In experiments on bulk SiO2 (P42/mnm), the optical gap is 8.75 eV (single crystal, 290 K, optical absorption threshold). When a (110) slab of orthorhombic tridymite (silicon(IV) oxide) (C222₁, No. 20) (13.1 Å thick layer) is calculated with PBE0@PBE, the calculated smallest direct gap is 4.696 eV.
As measured, bulk RbBr (rocksalt, Fm-3m) has a band gap of 7.4 eV. When a (110)-oriented rock-salt rubidium bromide surface (Fm3̄m, No. 225) (9.9 Å thick layer) is calculated with PBE0@PBE, the calculated smallest direct gap is 5.624 eV.
When Ba₂SnPbO₆ (I4/m, No. 87) is calculated with DFT (r2SCAN), the calculated smallest direct gap is 0.638 eV.
When the (100) surface of GaAl2N2As (P21) (10.3 Å film) is calculated with PBE+D3(BJ), the calculated smallest direct gap is 1.852 eV.
We ran revPBE on a (112̄0)-oriented SnGeSeTe surface (R3m, No. 160) (8.4 Å thick layer) and found that its calculated smallest direct gap is 1.046 eV.
We ran HSE06@PBE on a (100)-oriented ordered Ga₀.₂Al₀.₈P surface (Imm2, No. 44) (7.7 Å thick layer) and found that its calculated smallest direct gap is 2.130 eV.
We ran BLYP on an atomically thin sheet of SnHfO₃ (R3̄, No. 148) (1-layer) (remark: doubtful: the result may have an error that comes from the set-up or the analysis) and found that its calculated smallest direct gap is 3.054 eV.
We ran HSE06@PBE on a (112̄0)-oriented hexagonal diyttrium dioxide sulfide surface (P3̄m1, No. 164) (5.7 Å thick layer) and found that its calculated smallest direct gap is 3.261 eV.
When an atomically thin sheet of ordered MoS₁.₅Se₀.₅ (Cm, No. 8) (N = 4 layers) is calculated with HSE06@PBE, the calculated smallest direct gap is 1.074 eV.
We ran SCAN on a (100) film of ZrO2 (about 8 Å thick, with S for the outermost O) and found that its calculated smallest direct gap is 2.192 eV.
When BAlNP (R3m, No. 160) is calculated with HSE06@PBE, the calculated smallest direct gap is 2.517 eV.
When an atomically thin sheet of SnPtS₂Se₂ (Pm, No. 6) (N = 3 layers) is calculated with hybrid DFT (HSE06), the calculated smallest direct gap is 1.534 eV.